{"formula": "CuAu-type MnRh", "xc": "r2SCAN+rVV10", "mean atomic volume [Å³ per atom]": 14, "measured": "volume 13.75 Å³/atom (diffraction)"}